First-principles data

DFT-PBE predicts that w-BN (space group P6₃mc) (under biaxial strain of +0.8% in the (112̄0) plane) has a directionally averaged hole effective mass (harmonic mean) of 0.689 m₀. WC predicts that tantalum vanadium carbide (TaVC₂) (space group P6̄m2) (fixed TaNbC₂ cell) has a computed band gap of 0.00 eV. PET-MAD-S 1.6 (machine-learned potential) predicts that the Ag-Al compound AgAl₆ (space group R3̄) has a ΔH_f of 0.00 eV/atom. PBE+D3(BJ) predicts that B2 LuAu (space group Pm3̄m) (under biaxial strain of +3% in the (001) plane) (remark: without LO-TO splitting) has a highest-frequency Γ mode without LO–TO splitting of 86 1/cm. As measured, CdTe (F-43m) has a band gap of 1.44 eV (298 K). HSE06@PBE gives zinc-blende CdTe (space group F4̄3m) a computed band gap of 1.45 eV. PET-OMAD-S (machine-learned potential) predicts that InBSbP (space group P3m1) (remark: without LO-TO splitting) has a highest-frequency Γ mode without LO–TO splitting of 792 1/cm. DFT (LDA) gives molybdenum zirconium nitride (MoZr₃N₄) (space group P6̄m2) a D(E) averaged from about 0.2 eV below to about 0.2 eV above E_F of 0.550 states/eV per atom. Experiment gives ZrGeO4 (I41/a) a highest zone-centre phonon of 802 cm⁻¹ (powder, Raman spectroscopy). PET-OMAD-S (machine-learned potential) gives ZrGeO4 (space group I41/a) (remark: without LO-TO splitting) a highest-frequency Γ mode without LO–TO splitting of 760 1/cm. DFT-PBEsol gives rock-salt ScS (space group Fm-3m) (+2% biaxial strain in the (111) plane) (remark: without LO-TO splitting) a highest-frequency Γ mode without LO–TO splitting of 314 1/cm. As measured, unstrained PbSe (NaCl type, Fm-3m) has an electron mass of 0.3 m_e (300 K, density-of-states). SCAN predicts that rock-salt PbSe (space group Fm3̄m) (uniaxial [001] strain of +1.5%) has an electron effective mass m* of 0.14 m₀. LDA (VWN) predicts that zirconium hafnium carbide (Zr₂HfC₃) (space group P3̄m1) has a D(E) averaged from about 0.2 eV below to about 0.2 eV above E_F of 0.148 states/eV per atom. DFT-PBEsol predicts that scheelite SrWO₄ (space group I4₁/a) has a C44 of 31.02 GPa, a maximum zone-centre phonon frequency ω_max of the modelled cell of 912.0 1/cm, a VRH Poisson's ratio of 0.306, a polycrystalline longitudinal sound velocity of 4.221 km/s, a polycrystalline shear wave velocity of 2.230 km/s and a θ_D^el of 304.5 K.